First-principles data

When unstrained InCl (P213) is measured, the volume is 29.56 Å³/atom (diffraction). Calculations on InCl (No. 63) ((001) plane strained biaxially by -0.75%) with LDA yield a V/N of 25.4 A^3/atom.